Calculated properties

- SrPd5 in P6/mmm: r²SCAN average Sr Bader charge 1.44 e, average Pd Bader charge -0.29 e
- Ta5Mo in C2/m: r²SCAN mean Bader atomic volume of tantalum 17.5 Å3, mean Bader atomic volume of molybdenum 18.2 Å3
- La2Pd4PtGe3 in P-4m2: r²SCAN reflectance at 450 nm 44 %, reflectance at 550 nm 53 %, reflectance at 633 nm 53 %, reflectance at 650 nm 54 %
- Ca2LaIr2 in Immm: r²SCAN Ca 3d projected DOS at the Fermi level (states/eV per Ca atom) 0.23, La 5d projected DOS at the Fermi level (states/eV per La atom) 0.58, La 4f projected DOS at the Fermi level (states/eV per La atom) 0.078, Ir 5d projected DOS at the Fermi level (states/eV per Ir atom) 0.26
- Sc2Co3Zn in R-3m: r²SCAN ΔHf -0.30 eV per atom
- C10H16Br6In2P2 in Pm: r2SCAN+rVV10 shifted to the HSE06 gap long-wavelength limit of the optical refractive index n∞ 1.78, electronic part of the relative permittivity (εel) 3.18, 589 nm refractive index 1.83, zero-frequency electronic birefringence Δn(0) 0.072, double refraction for 589 nm light 0.082, Abbe coefficient 24
- CuS in F-43m: r²SCAN volume per atom 17.2 Å³ per atom [measured: CuS (P63/mmc): volume = 17.04 Å³/atom (diffraction)]
- C9H12O5 in P21: r2SCAN+rVV10 ΔHf -0.45 eV per atom
- Mn2FeN2 in I4/mmm: r²SCAN mean Bader atomic volume of manganese 8.9 Å3, mean Bader atomic volume of iron 12.9 Å3, mean Bader atomic volume of nitrogen 10.3 Å3
- MgCoMn3O8 in C2/m: r2SCAN+U effective electron mass at 7° to the [10−1] direction 0.74 m0, effective mass of electrons along the crystallographic b axis 1.6 m0, electron effective mass in a direction tilted 27 degrees from the perpendicular to the ab plane 2.9 m0
- Cs2NdTbTe4 in P-3m1: r2SCAN+rVV10 (remark: 4f levels left out) energy above the convex hull 1 meV per atom, ρ 5.61 g cm⁻³, formation energy with SOC -1.664 eV per atom
- CaMg3Au2 in Pmc21: r²SCAN CIE 1976 lightness 87, CIELAB a* 0.00, CIELAB yellow-blue coordinate b* 0.00, chroma C* 0.00
- Ni9PdPt2 in P4/mmm: r²SCAN fractional change in magnetic moment per fractional change in volume 0.69, K 217 GPa
- La2TiP2N6 in R-3m: r2SCAN shifted to the HSE06 gap refractive index at 589 nm (E ⊥ c) 2.97, n (E ∥ c, λ = 589 nm) 2.84
- C9H12OS5 in P-1: r2SCAN+rVV10 hole mass along an axis tilted 20° from [1−10] 2.3 m0, hole mass along an axis tilted 8° from [11−1] 4.7 m0, hole mass along an axis tilted 17° from [111] 13 m0
- SrNiCuSi in P-3m1: r²SCAN reflectance at 450 nm 42 %, reflectance at 550 nm 54 %, reflectance at 633 nm 58 %, reflectance at 650 nm 58 %
- FrUF6 in R-3: r2SCAN+U nearest-neighbour bond length d(U–F) 2.08 angstrom, nearest-neighbour bond length d(Fr–F) 3.17 angstrom
- CrMn2Ru3 in C2/c: r²SCAN Cr 3d projected DOS at the Fermi level (states/eV per Cr atom) 0.81, Mn 3d projected DOS at the Fermi level (states/eV per Mn atom) 0.60, Ru 4d projected DOS at the Fermi level (states/eV per Ru atom) 1.08
- Ta6W in R-3: r²SCAN average Ta Bader charge 0.12 e, average W Bader charge -0.74 e
- Sc2HgTl in Fm-3m: r²SCAN Sc 3d projected DOS at the Fermi level (states/eV per Sc atom) 0.84, Hg 5d projected DOS at the Fermi level (states/eV per Hg atom) 0.017, Tl 6s projected DOS at the Fermi level (states/eV per Tl atom) 0.021, Tl 6p projected DOS at the Fermi level (states/eV per Tl atom) 0.098
- Sc2ZrNi4Ge4 in Immm: r²SCAN imaginary part of the interband dielectric function at 0.5 eV 35, imaginary part of the interband dielectric function at 0.75 eV 25, imaginary part of the interband dielectric function at 1 eV 31, imaginary part of the interband dielectric function at 1.25 eV 29, imaginary part of the interband dielectric function at 1.5 eV 23, imaginary part of the interband dielectric function at 2 eV 20
- LaAg2Al4 in Cmmm: r²SCAN average La Bader charge 1.52 e, average Ag Bader charge -1.70 e, average Al Bader charge 0.47 e
- CrPuO4(OH)2 in P-1: r²SCAN Cr magnetic moment 2.16 Bohr magnetons, Pu magnetic moment 1.53 Bohr magnetons
- PbSe in Cmcm: r²SCAN r²SCAN bandgap excluding SOC 1.19 eV [measured: PbSe (cubic, Fm-3m): band gap = 0.27 eV (300 K)]
- SrGaO(BO3) in Pbam: r²SCAN theoretical Eg^dir 4.44 eV
- CaSc2ZrO6 in R3: r²SCAN ΔHf -3.69 eV per atom
- Cu2InRuO6 in P-1: r²SCAN second-order elastic constant C11 232 GPa, second-order elastic constant C12 72.3 GPa, second-order elastic constant C13 110 GPa, second-order elastic constant C22 156 GPa, second-order elastic constant C23 101 GPa, second-order elastic constant C33 322 GPa
- MgInGa4 in F-43m: r²SCAN ΔHf 0.06 eV per atom
- K3NpPu3S8 in R-3m: r2SCAN+rVV10 main component Vzz of the EFG tensor at K -1.51 ×10²¹ V/m², K quadrupolar asymmetry parameter ηQ 0.27, size of the K NMR quadrupolar coupling CQ 2.21 MHz, highest-frequency K NQR line 1.12 MHz
- HfMnB4 in Pbam: r²SCAN main component Vzz of the EFG tensor at Hf -7.42 ×10²¹ V/m², Hf quadrupolar asymmetry parameter ηQ 0.25, size of the Hf NMR quadrupolar coupling CQ 605 MHz, highest-frequency Hf NQR line 129 MHz, main component Vzz of the EFG tensor at Mn -3.11 ×10²¹ V/m², Mn quadrupolar asymmetry parameter ηQ 0.37
- Li2Mn3GeO8 in C2/m: r2SCAN+U shifted to the HSE06 gap theoretical onset–gap separation (E_onset − E_gap) 0.41 eV, photon energy hν at the 10 per micron onset of direct absorption 3.02 eV, optical absorption coefficient for vertical transitions at a wavelength of 589 nm 0.00 per μm, ideal solar cell efficiency for a 0.5 μm thick absorber with direct absorption only 9.9 %
- Sr2MgSn6 in P-3m1: r²SCAN CIE 1976 lightness 83, CIELAB a* 0.00, CIELAB yellow-blue coordinate b* 0.00, chroma C* 1